PET-MAD-S 1.6 (machine-learned potential) gives Ca2ZnN2 (space group #139) a ΔEf of -0.89 eV per atom. Measurements on it find a formation enthalpy of -379 kJ/mol, or -0.785 eV/atom (298 K, calorimetry).
r²SCAN+rVV10 predicts that SnZnTe2 (space group P-6m2) has a lattice parameter a of 4.272 Å, a c-axis lattice parameter of 18.91 Å, a calculated density of 4.882 g cm⁻³ and an average distance from each atom to its closest neighbor of 2.734 Å.